{"compound": "Zn3MoN4", "space_group": "Pm", "method": "PBEsol", "mean atomic volume [Å³/atom]": 12.3, "measured": "Zn3MoN4 (Pmn21): volume 12.33 Å³/atom (295 K, diffraction)"}
{"compound": "rock-salt SrO", "space_group": "Fm-3m", "method": "rigid-ion Morse (force field)", "mean atomic volume [Å³/atom]": 17.0, "measured": "volume 14.99 Å³/atom (diffraction)"}
{"compound": "CdHgS3Zn", "space_group": "Cm, #8", "method": "Stillinger-Weber (force field)", "mean atomic volume [Å³/atom]": 23.1}
{"compound": "YSc2Al2N5", "space_group": "R-3m", "method": "PBE", "mean atomic volume [Å³/atom]": 10.9}
{"compound": "CdSe2Zn", "space_group": "P3m1, #156", "method": "Stillinger-Weber (force field)", "mean atomic volume [Å³/atom]": 25.1}
{"compound": "BiSSbTe2", "space_group": "R3m, #160", "method": "PBEsol+D3(BJ)", "mean atomic volume [Å³/atom]": 27.9}
{"compound": "AgBr6K2Sb", "space_group": "Fm-3m, #225", "method": "PBEsol", "mean atomic volume [Å³/atom]": 33.3}
{"compound": "InNaO6V2", "space_group": "C2/c, #15", "method": "PBE+U", "mean atomic volume [Å³/atom]": 16.3}
{"compound": "HfO4Zr", "space_group": "P-4m2, #115", "system": "external pressure of 4 GPa", "method": "r2SCAN", "mean atomic volume [Å³/atom]": 10.9}
{"compound": "SeTeZn2", "space_group": "P3m1, #156", "system": "external pressure of 8 GPa", "method": "PW91", "mean atomic volume [Å³/atom]": 23.5}
{"compound": "CoIrNbNi", "space_group": "Pmmm, #47", "method": "PET-OMat-S (machine-learned potential)", "mean atomic volume [Å³/atom]": 13.3}
{"compound": "HfSe4Ti", "space_group": "Cmmm, #65", "method": "LDA", "mean atomic volume [Å³/atom]": 23.3}